Calculated properties

Task: estimate the DD-r2SCANH result for trigonal CsNaSeF6 (P312) (ε_biax = +2% in the (0001) plane, all other strains zero).
Answer: calculated Eg 8.61 eV

Q: What does r2SCAN+SOC give for hexagonal RbICl2 (P6_3/mmc) (at the lattice parameters of KICl2)?
A: The calculated Eg is 2.14 eV.

Q: What does DD-r2SCANH give for monoclinic ZnWO4 (P2/c) (+1.2% axial strain in the [001] direction)?
A: The calculated Eg is 5.03 eV.

Q: What does HSEsol+SOC give for hexagonal Ni3Sn (+2.4% strain along the [1-100] axis, no transverse cell relaxation)?
A: The calculated Eg is 0.00 eV.
When unstrained Ni3Sn (P63/mmc) is measured, the band gap is 0 eV (a metal, no gap).

Q: What does DFT (LDA) give for MgLaZn2In (I-4m2)?
A: The calculated Eg is 0.00 eV.

Task: estimate the revPBE0 result for rhombohedral GaS (R-3m).
Answer: calculated Eg 3.12 eV
In the lab, GaS (3-layer polytype, R-3m) shows a band gap of 2.55 eV (film, room-temperature photoluminescence).

Q: What does HSE06+D3(BJ) give for trigonal ordered HfS0.5SeTe0.5 (P3m1) (+1.5% axial strain in the [11-20] direction)?
A: The calculated Eg is 0.00 eV.

Q: What does DFT (r2SCAN) give for LiZnP (F-43m)?
A: The calculated Eg is 1.58 eV.
When it is measured, the band gap is 2.04 eV (half-Heusler).

Task: estimate the DFT (PBEsol) result for tetragonal ordered Hf0.5Zr0.5Hg (P4mm).
Answer: calculated Eg 0.00 eV

Q: What does DD-PBE0 give for monoclinic TiGeO4 (P2/c) (at the lattice parameters of SnGeO4)?
A: The calculated Eg is 3.66 eV.

Task: estimate the DFT (LDA) result for LiBaScAs2 (I-4m2) (on the lattice of LiBaScP2).
Answer: calculated Eg 0.36 eV

Q: What does GW (G0W0 from PBEsol) give for Mg2ZnCd3Se4Te2 (Cm)?
A: The calculated Eg is 1.56 eV.

Q: What does hybrid DFT (HSE06) give for tetragonal ordered Rb0.5K0.5LiSe (P4mm)?
A: The calculated Eg is 3.39 eV.

Task: estimate the SOGGA11 result for trigonal GaAlBAs3 (P3m1) ((0001)-plane biaxial strain: +3%) (remark: doubtful: the gap is so narrow that the bands may be crossed or inverted).
Answer: calculated Eg 0.11 eV

Task: estimate the DFT (r2SCAN) result for tetragonal VMnGa (I4mm) (-1.5% axial strain in the [001] direction).
Answer: calculated Eg 0.00 eV

Q: What does vdW-DF-cx give for hexagonal KCuSe (P6_3/mmc)?
A: The calculated Eg is 0.44 eV.